DFT results

Al4Te2SeS (space group P3m1) (at a pressure of 8 GPa) was studied in PBE+D3(BJ), where its change in volume equals -14.95 %. Within HSEsol, a 2D sheet of NiIBr (under an in-plane biaxial strain of +1%) (remark: doubtful) is found to have an electron affinity of 3.79 eV. BeBaS2 (space group P3m1) was studied in DFT-PBE, where its volume equals 26.4 Å³/atom. MgZn2Se3 (space group Imm2) (+3% uniaxial strain along [001]) was studied in DFT-r2SCAN, where its longest distance from Se to its first shell of neighbours equals 2.578 Å and its mean transverse strain equals -1.124 %. MnCdSe2 (space group Cm) (uniaxial strain ε = +1.5% along [001]) was studied in DFT-PBEsol, where its mean electron effective mass equals 0.15 m_e. CdKSb (space group P4/nmm) (-1% (001) biaxial strain) was studied in DFT (LDA) (remark: doubtful: the k-mesh, or the interpolation on it, may be too coarse), where its lowest optical phonon at the zone centre (negative if imaginary) equals 28.57 cm⁻¹. Within PBE+D3(BJ), zinc monoselenide (ZnSe) (space group Fm-3m) is found to have a volume of 18.5 Å³/atom. As measured, ZnSe (F-43m) has a volume of 22.76 Å³/atom (diffraction). Within DFT-HSE06, MoW3O12 (space group Pmm2) (-0.8% (001) biaxial strain) is found to have a theoretical smallest direct gap of 1.487 eV. Within DFT-PBEsol, titanium orthosilicate (TiSiO4) (space group I-4) (remark: without LO-TO splitting) is found to have a highest zone-center phonon frequency of 1071 cm-1. beta-trisilicon tetranitride (uniaxial strain ε = +1% along [0001]) was studied in PBE0@PBE, where its theoretical smallest direct gap equals 6.532 eV. As measured, unstrained Si3N4 (Fd-3m) has a band gap of 4.85 eV (powder, soft X-ray emission and absorption). Within DFT (LDA), AlGa5P5As (space group Cm) (+1% (001) biaxial strain, out-of-plane dimension fixed) is found to have a theoretical smallest direct gap of 0.934 eV. Within DFT-PBEsol, PSN (Pb2ScNbO6) (space group P4/mmm) (remark: doubtful) is found to have a hole mass (harmonic mean over directions) of 0.441 m_e. Within CHGNet 0.3.0 (machine-learned potential), Nb3TiO8 (space group Immm) (-3% (001) biaxial strain, out-of-plane dimension fixed) is found to have an energy relative to the unstrained cell of 35.17 meV/atom and a mean in-plane stress, positive in tension of -18.61 GPa. Ti3HfCN (space group Amm2) (uniaxial strain ε = -1% along [100]) was studied in DFT-PBE, where its density of states within about 0.2 eV of the Fermi level equals 0.564 states/eV per atom. Within DFT-PBEsol, InAl5N6 (space group P31m) is found to have a hole mass (harmonic mean over directions) of 0.674 m_e. Within DFT-PBE, Cd3HgS3Se (space group P3m1) (constrained to the HgZn3S3Se lattice) is found to have a lowest optical phonon at the zone centre (negative if imaginary) of -30.35 cm⁻¹. In3BP4 (space group P-43m) was studied in DFT-PBEsol, where its lattice constant a equals 5.533 Å, its density equals 4.697 g/cm³, its mean distance to the nearest neighbour equals 2.229 Å, its shortest distance from P to its first shell of neighbours equals 2.046 Å and its longest distance from P to its first shell of neighbours equals 2.046 Å. dimanganese diphosphate (Mn2P2O7) (space group P2_1/c) (+0.8% (001) biaxial strain) was studied in RPBE (remark: not the ground state), where its hole mass (harmonic mean over directions) equals 1.600 m_e and its largest spin moment on one atom equals 4.578 μB. Within PET-OMat-S (machine-learned potential), TiSiC2 (space group Cm) is found to have a volume of 11.9 Å³/atom. anhydrous cadmium sulfate (CdSO4) (space group Cmcm) was studied in DFT-PBEsol, where its density equals 4.375 g/cm³, its mean distance to the nearest neighbour equals 1.610 Å, its lattice constant a equals 5.339 Å, its lattice constant b equals 8.274 Å, its lattice constant c equals 7.166 Å and its mean distance from the Cd site to its 6 nearest neighbours equals 2.295 Å. Measurements on CdSO4 (orthorhombic, Pmn21) find a density of 4.69 g/cm³ (298 K). Within DFT-r2SCAN, IrCoSi4 (space group P4/mmm) is found to have a formation energy of -0.46 eV/atom. Within MACE-MPA-0 (machine-learned potential), TiYAl2O6 (space group P4/mmm) is found to have a formation energy of -2.86 eV/atom. A 2D sheet of NiMnCl4 was studied in DFT-PBE, where its electron affinity equals 5.47 eV. AlTh (space group Cmcm) (uniaxial strain ε = +3.6% along [100]) was studied in DFT-r2SCAN (remark: without LO-TO splitting), where its highest zone-center phonon frequency equals 340 cm-1.